DFT results

1. NaCuO (space group I4/mmm): DFT-PBE volume 15.6 Å³ per atom [observed: volume 15.27 Å³/atom (diffraction)]
2. sulvanite-type Cu₃TaSe₄: DFT-PBE formation energy -0.52 eV per atom
3. orthorhombic Sc₂ClF₅ (space group Amm2): r2SCAN+rVV10 formation energy -3.95 eV per atom
4. orthorhombic HfTi₂O₂ (space group Cmmm): DFT-r2SCAN net magnetic moment 0.00 μB per atom
5. Pd3Ga2 (space group Pnma): DFT-PBE density 10.03 g/cm³, energy above competing phases 34 meV/atom, cohesive energy 3.88 eV/atom, states at Fermi level 0.32 per eV per atom
6. monoclinic Cs₃Au₃SbAs (space group P2₁/m): DFT-HSE06 calculated band gap 1.76 eV
7. KNa2Bi (space group Fm-3m): DFT-r2SCAN formation energy -0.53 eV per atom
8. hexagonal HfTaAl₃C₄ (space group P-6m2): DFT-PBE density 7.80 g/cm³, energy above competing phases 38 meV/atom, cohesive energy 6.62 eV/atom, states at Fermi level 0.14 per eV per atom
9. cubic K₃La₃Sb₄ (space group I-43d): DFT-HSE06 calculated band gap 1.17 eV
10. orthorhombic TlSrHfF₇ (space group Cmcm): DFT-HSE06 calculated least direct gap 6.85 eV
11. tetragonal LuTiSn (space group I4/mmm), treated as non-magnetic: DFT-r2SCAN volume 23.0 Å³ per atom
12. tetragonal CsN₃ (space group I4/mcm): r2SCAN+rVV10 formation energy -0.25 eV per atom [observed: formation enthalpy -9.92 kJ/mol]
13. hexagonal Li₃Mn₃GeAs₂ (space group P-62m): DFT-r2SCAN (remark: the magnetic order is undecided) net magnetic moment 0.00 μB per atom
14. monoclinic LiSr₂AlO₄ (space group P2₁/m): DFT-PBE volume 13.4 Å³ per atom
15. monoclinic Sr₂AcOsO₆ (space group P2₁/c): DFT-r2SCAN largest atomic moment 1.41 μB, magnetisation 0.00 T, lead of parallel spins over the best other order -21 meV per magnetic atom
16. hexagonal Mn₂NiBe₃ (space group P6₃/mmc): DFT-r2SCAN formation energy -0.33 eV per atom